Crystal	Space group	System	experiment	Theory	Remark	Computed band gap [eV]
Ge5SiN8	R-3m	-2.4% biaxial strain in the (0001) plane	-	mBJ	-	3.58
cesium lithium zinc fluoride (CsLiZnF4)	No. 123	-	-	hybrid DFT (HSE06)	-	6.21
barium calcium niobium oxide (BaCaNb2O6)	No. 123	under biaxial strain of +1.5% in the (110) plane, other dimensions fixed	-	DFT (PBEsol)	-	0.00
cadmium mercury selenide (Cd3HgSe4)	No. 156	-	-	DFT (PBE)	-	0.00
SnGe2O6	No. 15	-	-	HSE06@PBE	-	4.07
boron nitride	No. 187	-	optical gap = 6.04 eV (deep-UV cryogenic micro-photoluminescence of the exciton)	HSE06@PBE	-	5.68
GeInSb3Te7	No. 156	in the GeBiSb3Te7 lattice	-	TPSS	-	0.00
rock-salt InN	Fm-3m	-	InN (P63mc): band gap = 0.67 eV (direct)	DFT (PBEsol)	doubtful: the gap is so narrow that the bands may be crossed or inverted	0.04